DFT results

[GFN1-xTB (tight binding)] Bi3TeSe2 in P-3m1 (remark: without LO-TO splitting): highest-frequency Γ mode without LO–TO splitting = 206 1/cm
[DFT-LDA] tetragonal ordered Sn0.5Ge0.5O in P4mm: volume per atom = 14.6 Å^3/atom
[HSE03] tetragonal ordered Sc0.5In0.5N in P4/mmm, ε_[001] = +1%, uniaxial: calculated band-gap energy = 1.44 eV
[GGA-PBEsol] tetragonal ordered AlP0.4As0.6 in I-4m2, ε_[100] = -1%, uniaxial: volume per atom = 21.8 Å^3/atom
[GGA-PBEsol] tetragonal Ba2ZrPbO6 in P4/mmm, ε_[001] = +1.5%, uniaxial: unit cell dimension a = 4.220 Å, unit cell dimension c = 8.549 Å, mass density = 7.297 g/cm^3, ⟨dNN⟩ = 2.277 Å, shortest center-to-vertex distance in the O coordination polyhedron = 2.083 Å, longest center-to-vertex distance in the O coordination polyhedron = 2.192 Å
[PBE0@PBE] monoclinic Si in C2/m, ε_[100] = +1.2%, uniaxial: calculated direct band gap = 1.718 eV; vs experimental value: unstrained Si (phase not stated): smallest direct gap = 3.4 eV (4.2 K, at Γ point)
[GGA-PBE] PtPd2NiGe4 in Pm, -1.5% biaxial strain in the (001) plane: longest center-to-vertex distance in the Ni coordination polyhedron = 2.557 Å, strain component in the direction normal to (001) = 1.869 %
[DFT-LDA] rhombohedral BeGeSb2 in R3m: E_form = 0.09 eV atom⁻¹
[DFT-LDA] trigonal ordered Cd0.5Hg0.5Te in P3m1, ε_[11-20] = -3%, uniaxial: strain energy per atom = 3.945 meV per atom, uniaxial stress σ (positive in tension) = -1.266 GPa
[DFT-LDA] 1T-TaSe2 in P-3m1: lowest optical phonon frequency at Γ (imaginary shown as negative) = 154.8 1/cm
[r2SCAN meta-GGA] Ga6AlSb7 in Imm2: longest center-to-vertex distance in the Sb coordination polyhedron = 2.675 Å
[HSE06@PBE] monoclinic Na2Sb2TeSe3 in Pm: calculated direct band gap = 1.504 eV
[optB88-vdW] trigonal Cu2MgSiO4 in P-3m1 (remark: doubtful): DOS within ~0.2 eV of EF = 0.301 states/eV per atom
[PBE+D3(BJ)] As in Cmce, at 2 GPa (remark: without LO-TO splitting): highest-frequency Γ mode without LO–TO splitting = 251 1/cm; vs experimental value: As (Cmce) at ambient pressure: highest zone-centre phonon = 254.5 cm⁻¹ (295 K, Raman)
[GGA-PBE] tetragonal ordered MnSe0.25Te0.75 in P4mm, under biaxial strain of -0.5% in the (001) plane: net magnetization = 0.00 μ_B/atom
[DFT-LDA] face-centered cubic Al: volume per atom = 15.9 Å^3/atom; vs experimental value: volume = 16.60 Å³/atom (diffraction)